First-principles data

Q: What does derived from perturbation theory for the dielectric response (r2SCAN) give for cubic Ba2IrNbO6 (Fm-3m)?
A: The refractive index for light polarised along the slowest principal axis is 2.62 and the largest principal component of the Born dynamical charge on niobium is 8.85 e.

Task: estimate the r²SCAN result for orthorhombic BiMo2O8Tl (I222).
Answer: formation energy -1.9 eV atom⁻¹

Task: estimate the r²SCAN result for CaPbF6 (R-3).
Answer: V/N 17 Å³/atom

Task: estimate the r²SCAN result for Cs2PaF7 (C2/c).
Answer: V/N 18 Å³/atom
When Cs2PaF7 (C2/c) is measured, the volume is 18.07 Å³/atom (100 K, diffraction).

Task: estimate the r²SCAN result for orthorhombic B2OsRu2Y (Cmmm).
Answer: average C_abs/V of a small sphere in water (λ = 700–1350 nm) 4.5 μm² per μm³ and average C_abs/V of a small sphere in water (λ = 400–700 nm) 17.1 μm² per μm³

Task: estimate the r²SCAN result for Ni2ZrSi (P63/mmc) (remark: the magnetic order is undecided).
Answer: maximum local magnetic moment 0.11 μ_B, spontaneous magnetization 0.05 T, unsigned degree of spin polarisation at EF 38 % and energy advantage of parallel spin alignment over the best alternative arrangement 1 meV per magnetic atom

Task: estimate the Boltzmann equation in PET-MAD, on a structure that the potential relaxed and DFT didn't result for orthorhombic BrCl2La2N (Ima2) (temperature: 300).
Answer: ratio of coherences' conductivity κC to total lattice thermal conductivity at room temperature (Boltzmann equation, machine-learned force field) 19 %, fraction of the scattering of heat-carrying phonons arising from four-phonon (4ph) processes at room temperature in a Boltzmann transport calculation with a machine learning interatomic potential (MLIP) 12 % and phonon mean free path at which the normalized cumulative κL reaches 0.5 (BTE with an MLFF, T = 300 K) 3.0 nm

Q: What does isotropic Eliashberg theory in PBEsol give for ThCr2Si2-type As2BaRu2?
A: The superconducting critical temperature Tc from the isotropic Eliashberg equations is 0.0 K.

Task: estimate the r²SCAN result for perovskite-type BLaRh3.
Answer: electrical resistivity at 300 K 23 μΩ cm

Task: estimate the r2SCAN with independent particles and HSE06's gap, at 589 nm result for triclinic Ca2S6SnSr3 (P1) (gap: HSE06, wavelength: 589, thickness: 500).
Answer: sub-direct-gap refractive index n(589 nm) 2.54 and Δn at 589 nm (for hν < direct Eg) 0.259

Task: estimate the HSE result for tetragonal Mg3BN3 (magnesium boronitride) (P4/mmm).
Answer: calculated minimum direct band gap 1.48 eV

Q: What does HSE give for trigonal H3LiN4W2 (P3m1)?
A: The calculated minimum direct band gap is 1.75 eV.

Q: What does r2SCAN+rVV10 give for monoclinic GaPS3Se (P21/c)?
A: The calculated VBM–CBM gap is 2.2 eV.

Task: estimate the r²SCAN result for HfO2 (P-3m1).
Answer: ρ_calc 8.00 g cm⁻³ and crystal binding energy relative to isolated atoms 7.52 eV atom⁻¹
Experimentally, HfO2 (phase not stated) has a density of 10 g/cm³ and a cohesive energy of 7.815 eV per atom (heats of formation).

Q: What does r2SCAN+rVV10 give for tetragonal B2C2Pr (P4/mbm)?
A: The free-carrier plasma frequency along the direction where it is highest is 5.31 eV and the difference between the maximum and minimum plasma frequencies is 0.36 eV.

Task: estimate the r²SCAN result for orthorhombic As2Ca2Mn (Cmc21).
Answer: net spin moment 0.0 Bohr magnetons per atom